At the PBEsol level, In3Ga3Al2N8 (space group R3m) shows a volume of 12.6 Å^3/atom.
At the N12-SX level, Sc$_{2}$FeRuIn$_{2}$ (space group Amm2) (+2.4% uniaxial deformation along [100]) (remark: doubtful: the k-points may have missed a band edge, or a crossing of bands) shows a calculated energy gap of 0.78 eV.
According to r2SCAN, MgGeN$_{2}$ (space group R$\bar{3}$m) ((10$\bar{1}$0)-plane biaxial strain: +3%, cell clamped out of plane) has an E$_{strained}$ − E$_{unstrained}$ of 24.96 meV atom⁻¹ and a ⟨σ$_{∥}$⟩ (tension positive) of 13.62 GPa.
At the r2SCAN level, AlSiCN (space group P3m1) ((11$\bar{2}$0) plane strained biaxially by -3%) shows an a-axis lattice constant of 3.032 Å, a unit cell dimension c of 4.869 Å, a mass per unit volume of 3.396 g/cm^3, a mean NN distance of 1.814 Å, a distance from silicon to the closest atom in its first coordination shell of 1.778 Å and a maximum first-shell Si–neighbour separation r$_{max}$ of 1.856 Å.
According to PBEsol, Cs3SO4H (space group P-43m) has a volume of 23.1 Å^3/atom.
At the r2SCAN level, GaBiS$_{2}$ (space group P2/c) shows a mass per unit volume of 6.282 g/cm^3, a mean NN distance of 2.526 Å, an a-axis lattice constant of 8.477 Å, a unit cell dimension b of 3.566 Å, a unit cell dimension c of 6.174 Å and a lattice angle β of the conventional cell of 103.8 deg.
According to MS2, ScInAl$_{2}$N$_{4}$ (space group P2/m) (under an applied pressure of 6 GPa) has a calculated energy gap of 2.15 eV.
According to PBEsol, CsRbLiInH$_{6}$ (space group P3m1) has an ε$_{s}$ of 10.7.
At the PBEsol level, ScZrW$_{4}$ (space group F$\bar{4}$3m) ((111) plane strained biaxially by -2.25%) shows a DOS near E$_{F}$ (about ±0.2 eV) of 0.652 states/eV per atom, an E$_{strained}$ − E$_{unstrained}$ of 21.50 meV atom⁻¹ and a ⟨σ$_{∥}$⟩ (tension positive) of -8.716 GPa.
According to PBEsol, Ta$_{2}$NbMo$_{3}$ (space group P4/mmm) (remark: without LO-TO splitting) has an ω$_{max}$(Γ) of 256 cm-1.
At the PBEsol+D3 level, Sb$_{2}$Ga$_{3}$BP$_{6}$ (space group Pmm2) shows a calculated energy gap of 0.00 eV.
Experimentally, BaS3 (P21212) has a volume of 24.16 Å³/atom (diffraction). At the HSE06 level, BaS3 (space group Aea2) shows a volume of 28.9 Å^3/atom.
At the r2SCAN level, Hg3SSe2 (space group P31m) shows a volume of 28.4 Å^3/atom.
According to MACE-MPA-0 (machine-learned potential), V$_{4}$MoAl (space group P4/mmm) has a ΔE$_{f}$ of -0.09 eV per atom.
According to PET-OMAD-S (machine-learned potential), CuAgZnTiS$_{4}$ (space group I$\bar{4}$) (remark: without LO-TO splitting) has an ω$_{max}$(Γ) of 404 cm-1.
At the r2SCAN level, AuCuInGaTe$_{3}$Se (space group P1) shows a Debye temperature from elastic constants of 182.1 K.